Crystal & Symmetry & System & Method & Remark & Result & expt. \\
\hline
LiSrGaP$_{2}$ & I$\bar{4}$m2, tetragonal & ε_[110] = -2%, uniaxial & GGA-PBEsol & - & avg. transverse strain ε$_T$ 0.603 % & - \\
O$_2$Sr & No. 63 & - & GGA-PBEsol & - & calculated energy band gap 2.52 eV & - \\
rhombohedral BaO$_3$Ti & No. 160 & - & HSE & - & calculated energy band gap 4.04 eV & BaO3Ti (P4mm): band gap 3.3 eV (n-type) \\
BGaIn$_4$P$_6$ & No. 8 & - & PET-OMAD-S (machine-learned potential) & - & G$_{VRH}$ 37.06 GPa; Hill-averaged Young's modulus 95.30 GPa; ν$_H$ 0.286; empirically estimated Vickers hardness 5.597 GPa; longitudinal acoustic velocity (polycrystalline average) 5.178 km s⁻¹; S-wave velocity of the polycrystalline material 2.836 km s⁻¹ & - \\
AgAlNi$_2$ & No. 225 & - & PET-OMat-S (machine-learned potential) & - & lowest ω$_{opt}$(Γ) (< 0 if imaginary) 162.8 cm⁻¹ & - \\
EuAs2P8 & Cmc21 & - & PBE+U & - & formation energy -0.21 eV/atom & - \\
CoNbTe$_2$ & - & two-dimensional crystal, +2% in-plane biaxial strain & GGA-PBEsol & - & lowest ω$_{opt}$(Γ) (< 0 if imaginary) 27.92 cm⁻¹ & - \\
NiO & No. 131 & ε = +2% along [100], all other strain components zero & DFT-LDA & - & lowest ω$_{opt}$(Γ) (< 0 if imaginary) 221.2 cm⁻¹ & - \\
GaN & - & - & HSE & - & calculated minimum direct energy gap 2.984 eV & band gap 3.45 eV (wurtzite, 298 K) \\
ordered Ta$_{0.75}$Nb$_{0.25}$N & No. 5 & - & rev-vdW-DF2 & - & hole effective mass (harmonic mean over directions) 0.178 m0 & - \\
21R-CSi & No. 160 & +0.5% axial strain in the [0001] direction & GGA-PBEsol & - & calculated minimum direct energy gap 2.837 eV & unstrained CSi (3C, F-43m): smallest direct gap 6.0 eV (298 K) \\
NbSi2 & Cmcm & - & vdW-DF & - & calculated energy band gap 0.00 eV & NbSi2 (P6222): band gap 0 eV (a metal, no gap) \\
BrI$_2$PbRb & No. 123 & - & PET-OMat-S (machine-learned potential) & - & V/N 48.7 Å3/atom & - \\
C$_2$GeTa & No. 156 & - & revPBE & doubtful: it includes the strain energy of another functional's geometry & formation energy 0.20 eV/atom & - \\
CaO$_3$Ti & No. 148 & - & GGA-PBE & doubtful & hole effective mass (harmonic mean over directions) 2.356 m0 & - \\
AlInN$_3$Y & No. 44 & - & GGA-PBEsol & - & conduction-band effective mass 0.17 m0 & - \\
FeSe & - & two-dimensional crystal & GGA-PBE & doubtful & formation energy -0.25 eV/atom & - \\
BaCaZr2O6 & Amm2 & - & DFT-LDA & doubtful: it includes the strain energy of another functional's geometry & formation energy -3.63 eV/atom & - \\
As$_2$Ta & No. 139 & at the lattice parameters of WAs$_2$ & PBE+D3(BJ) & - & mean density of states in a window of roughly ±0.2 eV centred on E$_F$ 0.688 states/eV per atom & - \\
Al$_5$As$_7$Ga$_2$ & No. 5 & (100) biaxial strain, ε$_∥$ = +3%, ε$_⊥$ = 0 & GFN1-xTB (tight binding) & - & strain energy E$_s$ 16.44 meV per atom; mean in-plane normal stress in the tension-positive convention 3.591 GPa & - \\
W2Re2SSe7 & P3m1 & on the lattice of W2Sn2SSe7 & rev-vdW-DF2 & - & ⟨d$_{NN}$⟩ 2.549 angstrom; average nearest-neighbor distance at the 6-coordinate Re site 2.517 angstrom & - \\
NaCl-type InTe & - & -3% axial strain in the [001] direction & PET-OMat-S (machine-learned potential) & without LO-TO splitting & top zone-centre optical mode 105 cm⁻¹ & - \\
ordered In$_{0.5}$Al$_{0.5}$Sb & No. 156 & - & PET-OMat-S (machine-learned potential) & - & lowest ω$_{opt}$(Γ) (< 0 if imaginary) 36.98 cm⁻¹ & - \\
α-quartz O$_2$Si & - & ε$_{biax}$ = -1.2% in the (0001) plane & r²SCAN & doubtful & hole effective mass (harmonic mean over directions) 3.309 m0 & - \\